Calculated properties

Compound, Symmetry, Functional, Average volume per atom [A^3/atom], experiment
Na11Bi5O11, Cm, r2SCAN+rVV10, 16.4, -
CaMgPdSn, F-43m, r2SCAN+rVV10, 20.3, -
ScTaOs2, Fm-3m, r²SCAN, 16.1, -
Sc2O2S, P63/mmc, r²SCAN, 13.5, volume = 13.43 Å³/atom (diffraction)
MgB2C2, Cmce, r²SCAN, 9.5, -
Ba3SrSc2Ta2O12, P42/mcm, r²SCAN, 13.8, -
Al3Ti4Ta2NbO20, Cm, r²SCAN, 10.3, -
YbSn3, Pm-3m, r²SCAN, 25.7, volume = 28.72 Å³/atom (diffraction)
SmNiC2, Amm2, r²SCAN, 12.8, -
NaBiFeTaO6, R3, r2SCAN+U, 12.2, -
CoNiBe2, Fm-3m, r²SCAN, 8.5, -
ThIr3B2, P6/mmm, r²SCAN, 13.9, volume = 13.84 Å³/atom (diffraction)
Mg2Nb11Sb3, Pmm2, r2SCAN+rVV10, 18.4, -
BaMnAlF7, C2/c, r2SCAN+U, 12.9, -
Ge2B2O7, P-1, r²SCAN, 9.0, -
BaSnGe, P2_1/c, r²SCAN, 33.9, -
LaAcBe2O5, Cc, r²SCAN, 11.9, -
Sb8Se9S3, P-1, r2SCAN+rVV10, 27.2, -
Cs4PbGe3, P-43n, r²SCAN, 43.2, -
Au5Si3, Pnc2, PBEsol, 17.8, -
Hg2MoO4, P2/c, HSE06, 21.6, -
ScTa2B6, P6/mmm, r²SCAN, 9.2, -
Ti3Cu, Pm-3n, r²SCAN, 15.4, Ti3Cu (P4/mmm): volume = 15.53 Å³/atom (diffraction)
MgCdS2, R3m, HSE06+D3, 20.7, -